Calculated properties

rVV10 predicts that Sn2CaS5 (#59) has an average electron effective mass of 0.25 m_e.
HSE06 hybrid DFT gives the Al2Zn2Au5 (110) surface (#12) (t_film = 8.2 Å) (remark: doubtful: it includes the strain energy of another functional's geometry) a surface energy σ of 0.93 J m-2.
DFT-LDA predicts that a sheet of HgPF6Br (remark: doubtful) has an ionization potential of 9.89 eV.
PBEsol+DMFT gives the (11-20) surface of CoAl (P3m1) (4.0 Å film) a calculated band-gap energy of 0.00 eV. Measurements on bulk CoAl (Pm-3m) find a band gap of 0 eV (metallic, no gap).
DFT (PBEsol) gives Ni5Pt4Fe2 (#12) a DOS within ~0.4 eV of EF of 1.089 states/eV per atom, a spin polarization P close to the Fermi level of -37.75 % and a largest atomic spin magnetic moment of 2.932 μB.
DFT (PBEsol) gives Sn2Au3Sr (#12) a DOS within ~0.4 eV of EF of 0.334 states/eV per atom, a shear modulus (VRH average) of 18.80 GPa, a Hill Young's modulus EH of 52.03 GPa, a Poisson's ratio νH in the Hill approximation of 0.384, a longitudinal sound velocity vl (polycrystalline) of 2.978 km/s and a S-wave velocity of the polycrystalline material of 1.292 km/s.
PET-MAD-S 1.6 (machine-learned potential) gives In4SbSe3 (#139) a V/N of 25.8 Å³/atom.
DFT (PBEsol) predicts that Ni9LuYMg (#160) (remark: doubtful) has a magnetic moment of 0.13 μB/atom.
HSE06 hybrid DFT gives the Zn2MgS3 (010) surface (#44) (t_film = 17.4 Å) a mean nearest-neighbor separation of 2.337 Å, a film thickness measured between the outermost atomic centers of 15.86 Å and a shortest interatomic distance of 2.268 Å.
HSE12s+SOC predicts that the point defect W_Nb (site 1 of 2) in NbSe2 (niobium(IV) selenide) (#194) (W doping level: 25%) has a DOS within ~0.4 eV of EF of 0.481 states/eV per atom.
AM05 predicts that the point defect Se_Te (4-fold site) in Rh3Te8 (#148) (1 in every 24 substituted) (remark: doubtful: it includes the strain energy of another functional's geometry) has a ΔE_sub of 0.14 eV.
r2SCAN+D3(BJ) predicts that PtSn3S5Te3 (#8) has a DOS within ~0.4 eV of EF of 0.172 states/eV per atom.
mTASK gives the (100) surface of CaAl2Se4 (I422) (14.9 Å film) a CBM depth below vacuum of 1.89 eV.
vdW-DF-cx predicts that a neutral Ga vacancy (site 2 of 3) in Ga3Al4As6Sb (Imm2) (28-atom cell) (remark: doubtful) has a total spin moment per cell of 0.002 μB and a largest atomic spin magnetic moment of 0.000 μB.
HSE06 hybrid DFT gives orthorhombic divanadium pentoxide (#59) (remark: doubtful: it relaxed to a cell whose proportions differ from the given one's by over 8%) a calculated widest DOS gap near the Fermi level EF of 3.731 eV and a calculated HOMO-LUMO gap of 3.731 eV. Experiment gives it an optical gap of 2.35 eV (layered bulk V2O5, optical measurement from earlier literature).
BLYP predicts that the point defect N_O in La5Si3O (#193) (1 in every 4 substituted) (remark: doubtful: it includes the strain energy of another functional's geometry) has a ΔE_sub of 2.81 eV.